First-principles data

Task: estimate the a learned potential, quasi-harmonic to first order, on a structure that the potential relaxed and DFT didn't result for P6 Si1 Y8 (Fm-3m, No. 225).
Answer: MLIP-predicted c-axis CTE at 300 K 8.3 ppm/°C

Task: estimate the r2SCAN meta-GGA result for GdFeCo (Imma).
Answer: total magnetic moment per atom 1.3 μ_B/atom

Task: estimate the Meep, on r2SCAN+D4 result for Sc2HfH6 (P-3m1).
Answer: wire-grid PER at 248 nm 19.0 dB and wire grid polarizer transmission (248 nm) 43 %

Task: estimate the r2SCAN meta-GGA result for Be1 O3 Sn1 (Cmcm, No. 63).
Answer: bulk elastic modulus 175 GPa

Task: estimate the r2SCAN meta-GGA result for Ba1 H1 O2 Ti1 (P4/mmm, No. 123).
Answer: mass per unit volume 5.61 g/cm3, decomposition energy ΔEd (compound minus competing phases) 17 meV/atom, E_coh 5.39 eV/atom and DOS at the Fermi level 0.18 per eV per atom

Q: What does r2SCAN+U give for Cu1 O2 Ru1 (P2_1/m, No. 11)?
A: The bulk elastic modulus is 162 GPa.

Task: estimate the r2SCAN meta-GGA result for CrTiO3 (R-3).
Answer: enthalpy of formation -2.8 eV/atom

Task: estimate the a learned potential, on a structure that the potential relaxed and DFT didn't result for Bi2 O3 (I2_13, No. 199).
Answer: mean atomic volume of the structure optimised with a machine-learned potential and not with DFT 17.57 Å3/atom, formation energy from a machine-learning potential on its own relaxed structure without DFT relaxation -1.079 eV/atom and MLIP energy above competing phases (MLIP-relaxed structure, no DFT relaxation) 103 meV/atom
Experiment gives Bi2 O3 (P-421c) a volume of 16.88 Å³/atom (diffraction). Experiment gives Bi2 O3 (P21/c) a formation enthalpy of -577 kJ/mol (298 K).

Task: estimate the r2SCAN meta-GGA result for Sb2 Sn1 Sr1 (I-42d, No. 122).
Answer: total magnetic moment per atom 0.0 μ_B/atom

Task: estimate the r2SCAN meta-GGA result for CoSn-type PtTl.
Answer: mass per unit volume 15.16 g/cm3, decomposition energy ΔEd (compound minus competing phases) 24 meV/atom, E_coh 4.05 eV/atom and DOS at the Fermi level 0.27 per eV per atom

Task: estimate the r2SCAN meta-GGA result for Ba4 Br1 I3 K8 S1 Se11 Y4 (P2_1/m, No. 11).
Answer: bulk elastic modulus 30 GPa

Task: estimate the r2SCAN+rVV10 result for B1 H2 N1 (Pmma, No. 51).
Answer: G 21 GPa and E-modulus 53 GPa

Q: What does DFT (PBEsol) give for monoclinic MoO2 (P21/c)?
A: The G is 128 GPa and the E-modulus is 334 GPa.

Task: estimate the a calculation of effective masses (r2SCAN on HSE06's structure, without spin-orbit coupling) result for Hf3 O8 Pb1 (Immm, No. 71).
Answer: energy of the lowest opposite-spin conduction state above the conduction band minimum 0.00 eV, CB to CB+1 separation ΔE at the CBM k-point 2.78 eV, minimum VB1–VB2 splitting over states near the VBM 0.33 eV, smallest principal effective mass of holes 1.94 m0, highest hole effective mass in any crystal direction 2.25 m0 and absolute VBM offset between spin channels 0.00 eV

Task: estimate the DFT (PBEsol) result for the (111) surface of ScMgRhSn (F-43m) (remark: may be polar).
Answer: specific surface energy 1.1 J/m²

Q: What does r2SCANh give for Pb2TeF2 (I4/mmm)?
A: The calculated band gap Eg is 1.0 eV.

Task: estimate the Boltzmann equation in PET-MAD, on a structure that the potential relaxed and DFT didn't result for La2 Mg1 O6 Si1 (R-3, No. 148) (temperature: 300, grain: 20).
Answer: average lattice thermal conductivity at 300 K for a grain size of 20 nm (BTE, machine-learning potential) 3.84 W/mK

Q: What does GW (G0W0@r2SCAN) give for wurtzite AlN (P63mc)?
A: The calculated band gap Eg is 6.4 eV.
In the lab, it shows a band gap of 6.2 eV (2H, direct).

Task: estimate the r2SCAN meta-GGA result for a (11-24)-oriented Br1 Li1 surface (P6_3/mmc, No. 194).
Answer: specific surface energy 0.2 J/m²

Q: What does TASK give for stannite Ag2ZnSnS4?
A: The TASK-calculated energy separation between the lowest direct gap and the fundamental gap is 0.00 eV.

Task: estimate the r2SCAN+U result for Hg1 K4 Ni1 O4 (I4_1/amd, No. 141).
Answer: V/N 20 Å3/atom

Q: What does G0W0@r2SCAN give for Ba2 Cs1 Ir1 (Cmcm, No. 63) (start: r²SCAN)?
A: The G0W0 electron lifetime at 2 eV is 2.2 fs, the single-shot GW inelastic MFP of excited electrons at 2 eV is 0.5 nm, the G0W0 hole lifetime at 2 eV is 4.6 fs, the hot-hole inelastic mean free path λh at 2 eV from one-shot GW is 0.4 nm and the single-shot GW inelastic MFP of excited electrons at 5 eV is 0.2 nm.

Q: What does G0W0@r2SCAN (with r2SCAN's spin-orbit coupling added) give for C1 Ga1 N1 Si1 (P3m1, No. 156)?
A: The calculated direct QP gap (G₀W₀+SOC) is 4.39 eV and the calculated difference between the direct and fundamental band gaps (G0W0+SOC) is 0.00 eV.

Task: estimate the r2SCAN+U result for Cs3CoO4 (P213).
Answer: enthalpy of formation -1.3 eV/atom

Task: estimate the r2SCAN+rVV10 result for MgSn3Se4S2Cl2 (P-3m1).
Answer: enthalpy of formation -0.9 eV/atom

Q: What does G0W0@r2SCAN (with r2SCAN's spin-orbit coupling added) give for Sb2 Se1 Sr4 (Pbam, No. 55)?
A: The calculated direct QP gap (G₀W₀+SOC) is 1.24 eV and the calculated difference between the direct and fundamental band gaps (G0W0+SOC) is 0.00 eV.

Task: estimate the r2SCAN meta-GGA result for C9 Sc2 Ti1 Zr6 (P-31m, No. 162) (spin-orbit: if heavy).
Answer: electrical resistivity due to phonon scattering at 300 K in the direction of highest conductivity (r²SCAN plus any spin-orbit coupling correction) 12.03 micro-ohm cm, ρ_max/ρ_min over directions (r2SCAN, SOC-corrected where applicable) 1.01, electrical resistivity due to phonon scattering at 77 K in the Ziman approximation, using r2SCAN with any correction for spin-orbit interaction 0.54 micro-ohm cm, phonon-limited (1/ρ)(dρ/dT) at T = 300 K 0.507 % per K, electron transport relaxation time τtr at 300 K (Drude model, r2SCAN, incl. any SOC correction) 19.1 fs and plasma frequency (r2SCAN, with any SOC correction) 4.60 eV

Q: What does HSE06 hybrid DFT give for As1 Hf1 O5 Tl1 (Pna2_1, No. 33)?
A: The calculated smallest valence-to-conduction band separation at the same k-point is 5.18 eV.

Q: What does HSE06 hybrid DFT give for Cl2 Hg1 (Pnnm, No. 58)?
A: The calculated band gap Eg is 4.0 eV.
As measured, Cl2 Hg1 (Pnma) has an optical gap of 4.45 eV (300 K, optical absorption edge).

Q: What does r2SCAN+U+rVV10 give for Cu1 F6 Ti1 (P2/c, No. 13)?
A: The G is 26 GPa and the E-modulus is 63 GPa.

Q: What does r2SCAN+U give for Cu2 O7 Sr4 (C2/m, No. 12)?
A: The mass per unit volume is 5.20 g/cm3 and the decomposition energy ΔEd (compound minus competing phases) is 35 meV/atom.

Q: What does r2SCAN meta-GGA give for a (211)-oriented N12 W4 Zr3 surface (P4/nbm, No. 125) (remark: may be polar)?
A: The specific surface energy is 1.3 J/m².